Formula  Space group  System  Method  Remark  Result  experiment
HfTiSi  P4/nmm  (101) surface, 9.9 Å film  WC  doubtful: it includes the strain energy of another functional's geometry  surface energy 2.74 J/m2  -
monoclinic LaVO4  -  point defect In_V, 12.5% In substitution  DFT-PBEsol  doubtful  computed widest gap near the Fermi level 2.579 eV  undoped LaVO4 (monoclinic monazite, P21/c): band gap = 3.5 eV (powder)
tetragonal Sc2In3 (100)  P4/m, No. 83  film thickness 10.6 Å  r2SCAN+D3(BJ)  -  work function 3.84 eV  -
MnCr2O8  P-3  sheet, 1 layer  HISS  -  ionization energy 10.59 eV  -
hexagonal BaPd6Sb4  P-6m2, No. 187  neutral point defect V_Sb (6-fold site), 33-atom supercell, elemental reference states  PET-OMAD-S (machine-learned potential)  -  formation energy 1.75 eV  -
orthorhombic Y2Sc3InN6  Pmm2, No. 25  neutral point defect V_Sc (site 3 of 3), 24-atom supercell, elemental reference states  SevenNet-0 (machine-learned potential)  -  formation energy 6.97 eV  -
monoclinic V2Au  C2/m, No. 12  -  MACE-MPA-0 (machine-learned potential)  without LO-TO splitting  highest zone-center phonon frequency 219 cm-1  -
Ba3Si2GeO9  R-3m  -  DFT-r2SCAN  -  bulk modulus 141 GPa  -